First-principles data

* antiperovskite Cu3PdN: r²SCAN+rVV10 formation energy 0.03 eV/atom
* orthorhombic Ba2GeO4 (Ama2, orthorhombic): SevenNet-l3i5 (machine-learned potential) formation energy -2.43 eV/atom
* monoclinic In2AgSb (Cm, monoclinic): LDA (remark: doubtful: it includes the strain energy of another functional's geometry) formation energy 0.08 eV/atom
* monoclinic CdCu2SiSTeSe2 (Cm, monoclinic): TPSS (remark: doubtful: it includes the strain energy of another functional's geometry) formation energy -0.29 eV/atom
* L10 PdCu (P4/mmm): GGA-PBEsol formation energy -0.11 eV/atom; vs measured: PdCu (Pm-3m): formation enthalpy -25.3 kJ/mol
* monoclinic PtSnHf2S8 (C2/m, monoclinic): GGA-PBEsol formation energy -0.95 eV/atom
* orthorhombic GaSc2YN4 (Pmm2, orthorhombic): HSE formation energy -1.33 eV/atom
* rhombohedral Ga7P3As2Sb2 (R3m, rhombohedral): r²SCAN formation energy -0.36 eV/atom